{"compound": "Pb4 S1 Se1 Te2", "space_group": "Pmm2", "system": "biaxial ε∥ = +0.8%, (010) plane", "method": "PET-OMAD-S (machine-learned potential)", "mean atomic volume [Å^3/atom]": 30.7}
{"compound": "Sc3AlN4", "space_group": "Pmmm", "method": "DFT-PBEsol", "mean atomic volume [Å^3/atom]": 10.6}
{"compound": "N3 Nb1 Ti2", "space_group": "Immm", "system": "biaxial ε∥ = +2.25%, (001) plane", "method": "DFT-PBEsol", "mean atomic volume [Å^3/atom]": 10.0}
{"compound": "cubic SrTiO3", "space_group": "Pm-3m", "system": "+2.4% uniaxial strain along [111]", "method": "DFT-PBEsol", "mean atomic volume [Å^3/atom]": 12.0, "lab value": "unstrained SrTiO3 (Pm-3m): volume = 11.91 Å³/atom (diffraction)"}
{"compound": "Hg6 S2 Se3 Te1", "space_group": "P3m1", "method": "DFT (LDA)", "mean atomic volume [Å^3/atom]": 27.6}
{"compound": "ordered InP0.5Sb0.5", "space_group": "P-4m2", "method": "DFT-PBEsol", "mean atomic volume [Å^3/atom]": 24.2}
{"compound": "Au1 I1 Te2", "space_group": "Pmma", "method": "PET-OMat-S (machine-learned potential)", "mean atomic volume [Å^3/atom]": 32.2, "lab value": "volume = 30.24 Å³/atom (diffraction)"}
{"compound": "VW", "space_group": "Cmmm", "system": "-2% biaxial strain in the (001) plane", "method": "DFT-PBEsol", "mean atomic volume [Å^3/atom]": 14.1}
{"compound": "Ga5AlSb6", "space_group": "P3m1", "method": "DFT-PBE", "mean atomic volume [Å^3/atom]": 30.1}
{"compound": "Mo1 N3 W2", "space_group": "P-6m2", "method": "DFT-PBE", "mean atomic volume [Å^3/atom]": 10.3}
{"compound": "B2 TiAu", "method": "WC", "mean atomic volume [Å^3/atom]": 16.8, "lab value": "volume = 17.23 Å³/atom (diffraction)"}
{"compound": "Al1 As3 Ga1 In1", "space_group": "Pmn2_1", "method": "DFT (LDA)", "mean atomic volume [Å^3/atom]": 23.9}
{"compound": "P1 Ta1", "space_group": "I4_1md", "system": "uniaxial [100] strain of -2.4%", "method": "PET-OMAD-S (machine-learned potential)", "mean atomic volume [Å^3/atom]": 15.3}
{"compound": "columbite TiO2", "system": "uniaxial [001] strain of +0.5%", "method": "Buckingham (force field)", "mean atomic volume [Å^3/atom]": 10.0, "lab value": "unstrained TiO2 (P42/mnm): volume = 10.39 Å³/atom (300 K, diffraction)"}
{"compound": "wurtzite CdSe", "space_group": "P63mc", "method": "SevenNet-0+D3(BJ) (machine-learned potential)", "mean atomic volume [Å^3/atom]": 28.8, "lab value": "volume = 28.05 Å³/atom (diffraction)"}
{"compound": "NbPO5", "space_group": "Cc", "method": "SevenNet-l3i5 (machine-learned potential)", "remark": "doubtful: the cell's symmetry or starting geometry may have kept it from a lower structure", "mean atomic volume [Å^3/atom]": 11.9, "lab value": "NbPO5 (P4/n): volume = 11.97 Å³/atom (298 K, diffraction)"}
{"compound": "B1 N1 Ni1 P1", "space_group": "P-6m2", "system": "biaxial ε∥ = +2.4%, (0001) plane", "method": "rev-vdW-DF2", "mean atomic volume [Å^3/atom]": 13.9}
{"compound": "NbSiC2", "space_group": "P3m1", "system": "-1% biaxial strain in the (0001) plane", "method": "PET-MAD-S 1.6 (machine-learned potential)", "mean atomic volume [Å^3/atom]": 12.1}
{"compound": "Ge1 Hf2 N4", "space_group": "P2_1/m", "system": "5 GPa", "method": "PET-OMAD-S (machine-learned potential)", "mean atomic volume [Å^3/atom]": 14.0}
{"compound": "TiSnS4", "space_group": "P-3m1", "system": "at 3 GPa", "method": "PBE+D3(BJ)", "mean atomic volume [Å^3/atom]": 19.1}
{"compound": "Sn3Nb3C4Ge2", "space_group": "P3m1", "method": "rev-vdW-DF2", "mean atomic volume [Å^3/atom]": 18.6}
{"compound": "Ba2 O9 Sr1 Ti3", "space_group": "Pm", "system": "biaxial ε∥ = +0.8%, (001) plane", "method": "rigid-ion Morse (force field)", "remark": "doubtful", "mean atomic volume [Å^3/atom]": 12.7}
{"compound": "Ge1 O4 Th1", "space_group": "I4_1/a", "system": "biaxial ε∥ = -1.5%, (001) plane", "method": "DFT-PBEsol", "mean atomic volume [Å^3/atom]": 12.4, "lab value": "unstrained Ge1 O4 Th1 (I41/amd): volume = 14.24 Å³/atom (diffraction)"}
{"compound": "C1 W1", "space_group": "P6_3mc", "system": "biaxial ε∥ = +2%, (0001) plane", "method": "DFT-r2SCAN", "mean atomic volume [Å^3/atom]": 12.9, "lab value": "unstrained C1 W1 (P-6m2): volume = 10.32 Å³/atom (diffraction)"}
{"compound": "BiTe", "space_group": "Fm-3m", "method": "DFT-PBE", "mean atomic volume [Å^3/atom]": 34.4, "lab value": "volume = 33.85 Å³/atom (diffraction)"}
{"compound": "MgH2", "space_group": "Pnma", "method": "PW91", "mean atomic volume [Å^3/atom]": 8.3, "lab value": "MgH2 (P42/mnm): volume = 10.27 Å³/atom (diffraction)"}
{"compound": "AgInCl4", "space_group": "R-3m", "method": "PET-OMat-S+D3(BJ) (machine-learned potential)", "mean atomic volume [Å^3/atom]": 23.5}
{"compound": "Mg2Zn3O5", "space_group": "Imm2", "method": "MACE-MPA-0 (machine-learned potential)", "mean atomic volume [Å^3/atom]": 12.3}
{"compound": "ordered W0.5Mo0.5N", "space_group": "Pmm2", "method": "SevenNet-0 (machine-learned potential)", "mean atomic volume [Å^3/atom]": 10.4}
{"compound": "ordered Zr0.75Hf0.25O2", "space_group": "R-3m", "system": "20 GPa", "method": "DFT-PBEsol", "mean atomic volume [Å^3/atom]": 10.1}
{"compound": "Al4Se3S", "space_group": "P3m1", "method": "PET-OMAD-S+D3(BJ) (machine-learned potential)", "mean atomic volume [Å^3/atom]": 22.5}
{"compound": "Mg1 S2 Sn1", "space_group": "P4mm", "method": "rev-vdW-DF2", "mean atomic volume [Å^3/atom]": 24.4}